Simulation summary

Crystal  Space group  Case  Theory  Result  expt.
PtNi$_{3}$GeSi$_{3}$  #6  -1.5% [100] uniaxial strain  PBEsol  unit cell dimension a 5.186 angstrom; cell length b 3.456 angstrom; c lattice constant 5.740 angstrom; ρ$_{calc}$ 8.523 g/cm3; ⟨d$_{NN}$⟩ 2.315 angstrom; shortest Ge–X distance (X in the first shell) 2.359 angstrom  -
AgCuAl2  R3m  -  PBE  unit cell dimension a 2.886 angstrom; c lattice constant 25.94 angstrom; ρ$_{calc}$ 6.001 g/cm3; ⟨d$_{NN}$⟩ 2.661 angstrom; shortest Cu–X distance (X in the first shell) 2.548 angstrom; maximum first-shell Cu–neighbour separation r$_{max}$ 2.886 angstrom  -
calcium zinc phosphide (CaZn$_{2}$P$_{2}$)  #164  +0.75% (11$\bar{2}$0) biaxial strain  PBEsol  unit cell dimension a 4.006 angstrom; c lattice constant 6.783 angstrom; ρ$_{calc}$ 4.124 g/cm3; ⟨d$_{NN}$⟩ 2.510 angstrom; shortest Zn–X distance (X in the first shell) 2.410 angstrom; maximum first-shell Zn–neighbour separation r$_{max}$ 2.513 angstrom  unstrained CaZn2P2 (trigonal P-3m1 Zintl phase): a = 4.038, c = 6.836 Å (powder X-ray diffraction refinement)
SnSi$_{2}$O$_{6}$  #5  +0.75% (001) biaxial strain  PBEsol  unit cell dimension a 9.251 angstrom; cell length b 4.902 angstrom; c lattice constant 5.666 angstrom; ρ$_{calc}$ 3.502 g/cm3; ⟨d$_{NN}$⟩ 1.669 angstrom; shortest O–X distance (X in the first shell) 1.631 angstrom  -
W3MnNi2C  Fd-3m  -  PBE  unit cell dimension a 11.13 angstrom  -
AgO  P21/c  -  LDA  unit cell dimension a 5.686 angstrom; cell length b 3.439 angstrom; c lattice constant 5.462 angstrom; ρ$_{calc}$ 8.089 g/cm3; ⟨d$_{NN}$⟩ 2.023 angstrom; ∠(a, c) of the conventional cell 107.7 °  density 7.483 g/cm³ (298 K)
Sr2TiNbO6  I4/m  -1.5% biaxial strain in the (001) plane  PBEsol  unit cell dimension a 5.495 angstrom; c lattice constant 8.023 angstrom; ρ$_{calc}$ 5.647 g/cm3; ⟨d$_{NN}$⟩ 2.092 angstrom; shortest Ti–X distance (X in the first shell) 1.948 angstrom; maximum first-shell Ti–neighbour separation r$_{max}$ 1.997 angstrom  -
silver nickel bismuth bromide (AgNiBiBr)  #160  external pressure of 4.5 GPa  PBE  unit cell dimension a 3.590 angstrom; c lattice constant 23.44 angstrom; ρ$_{calc}$ 8.670 g/cm3; ⟨d$_{NN}$⟩ 2.565 angstrom; mean distance between the bismuth site and the 3 closest atoms 2.640 angstrom  -
Fe2CoPt  Pmm2  -0.8% biaxial strain in the (001) plane  PBE  unit cell dimension a 2.777 angstrom; cell length b 5.657 angstrom; c lattice constant 9.692 angstrom; ρ$_{calc}$ 11.97 g/cm3; ⟨d$_{NN}$⟩ 2.477 angstrom; shortest Co–X distance (X in the first shell) 2.408 angstrom  -
Sr2HfTiO6  Fm-3m  -  PBEsol  unit cell dimension a 7.988 angstrom; ρ$_{calc}$ 6.485 g/cm3; ⟨d$_{NN}$⟩ 2.133 angstrom  -
Ti$_{4}$Nb$_{2}$C$_{3}$N$_{3}$  #6  -  r2SCAN  unit cell dimension a 5.326 angstrom; cell length b 3.064 angstrom; c lattice constant 7.545 angstrom; ρ$_{calc}$ 6.140 g/cm3; ⟨d$_{NN}$⟩ 2.145 angstrom; ∠(a, c) of the conventional cell 90.19 °  -
Sr$_{2}$PtTeO$_{6}$  #87  -  PBE  unit cell dimension a 5.759 angstrom; c lattice constant 8.371 angstrom; ρ$_{calc}$ 7.104 g/cm3; ⟨d$_{NN}$⟩ 2.187 angstrom  -
tungsten molybdenum silicide (WMoSi$_{4}$)  #3  +3% (001) biaxial strain  PBEsol  unit cell dimension a 4.709 angstrom; cell length b 8.160 angstrom; c lattice constant 6.468 angstrom; ρ$_{calc}$ 7.859 g/cm3; ⟨d$_{NN}$⟩ 2.540 angstrom; shortest Si–X distance (X in the first shell) 2.531 angstrom  -
titanium zirconium molybdenum silicide (Ti$_{2}$ZrMoSi$_{4}$)  #6  +2.4% [100] uniaxial strain  PBE  unit cell dimension a 5.181 angstrom; cell length b 3.679 angstrom; c lattice constant 6.543 angstrom; ρ$_{calc}$ 5.264 g/cm3; ⟨d$_{NN}$⟩ 2.514 angstrom; shortest Si–X distance (X in the first shell) 2.409 angstrom  -
simple cubic silicon  -  external pressure of 5 GPa  PBE  unit cell dimension a 2.493 angstrom; ρ$_{calc}$ 3.011 g/cm3; ⟨d$_{NN}$⟩ 2.493 angstrom; shortest Si–X distance (X in the first shell) 2.493 angstrom; maximum first-shell Si–neighbour separation r$_{max}$ 2.493 angstrom; relative change in volume ΔV/V$_{0}$ -4.299 %  Si (phase not stated) at ambient pressure: density 2.33 g/cm³ (77 K)
SnSSe  #8  -1.2% (100) biaxial strain  PBE+D3(BJ)  unit cell dimension a 13.71 angstrom; cell length b 3.713 angstrom; c lattice constant 8.650 angstrom; ρ$_{calc}$ 5.335 g/cm3; ⟨d$_{NN}$⟩ 2.622 angstrom; shortest Sn–X distance (X in the first shell) 2.570 angstrom  -
Pt$_{3}$PdGeSi$_{3}$  #6  external pressure of 5 GPa  PBEsol  unit cell dimension a 5.564 angstrom; cell length b 3.572 angstrom; c lattice constant 5.933 angstrom; ρ$_{calc}$ 11.95 g/cm3; ⟨d$_{NN}$⟩ 2.422 angstrom; mean distance between the palladium site and the 10 closest atoms 2.648 angstrom  -
intermetallic TaRu$_{2}$Al  #123  -  PBE  unit cell dimension a 3.117 angstrom; c lattice constant 6.094 angstrom; ρ$_{calc}$ 11.50 g/cm3; ⟨d$_{NN}$⟩ 2.671 angstrom; shortest Ru–X distance (X in the first shell) 2.662 angstrom; maximum first-shell Ru–neighbour separation r$_{max}$ 3.117 angstrom  -
intermetallic IrCo$_{3}$  #187  -2% (0001) biaxial strain  PBEsol  unit cell dimension a 2.530 angstrom; c lattice constant 8.145 angstrom; ρ$_{calc}$ 13.57 g/cm3; ⟨d$_{NN}$⟩ 2.452 angstrom; shortest Co–X distance (X in the first shell) 2.426 angstrom; maximum first-shell Co–neighbour separation r$_{max}$ 2.588 angstrom  -
Ga3AlN4  Cm  -1% biaxial strain in the (001) plane  PBE  unit cell dimension a 11.65 angstrom; cell length b 3.164 angstrom; c lattice constant 5.546 angstrom; ρ$_{calc}$ 5.354 g/cm3; ⟨d$_{NN}$⟩ 1.928 angstrom; shortest Al–X distance (X in the first shell) 1.908 angstrom  -
intermetallic TiTa  #59  -  PBE  unit cell dimension a 2.777 angstrom; cell length b 4.766 angstrom; c lattice constant 5.418 angstrom; ρ$_{calc}$ 10.60 g/cm3; ⟨d$_{NN}$⟩ 2.777 angstrom  -
Pd$_{2}$Ni$_{2}$GeSi$_{3}$  #6  -  PBE  unit cell dimension a 5.451 angstrom; cell length b 3.427 angstrom; c lattice constant 6.006 angstrom; ρ$_{calc}$ 7.209 g/cm3; ⟨d$_{NN}$⟩ 2.359 angstrom; ∠(a, c) of the conventional cell 90.31 °  -
stannite Cu$_{2}$CdSiTe$_{4}$  #121  +1.6% [110] uniaxial strain  PBEsol  unit cell dimension a 6.149 angstrom; c lattice constant 11.67 angstrom; ρ$_{calc}$ 5.856 g/cm3; ⟨d$_{NN}$⟩ 2.587 angstrom; shortest Si–X distance (X in the first shell) 2.556 angstrom; maximum first-shell Si–neighbour separation r$_{max}$ 2.561 angstrom  unstrained Cu2CdSiTe4 (tetragonal, I-42m): a = 6.12, c = 11.79 Å, density 5.8811 g/cm³ (calculated from X-ray cell)
GaB$_{12}$C$_{2}$  #166  +1.2% [0001] uniaxial strain  PBEsol  unit cell dimension a 5.622 angstrom; c lattice constant 12.93 angstrom; ρ$_{calc}$ 3.145 g/cm3; ⟨d$_{NN}$⟩ 1.692 angstrom; shortest B–X distance (X in the first shell) 1.583 angstrom; maximum first-shell B–neighbour separation r$_{max}$ 1.886 angstrom  -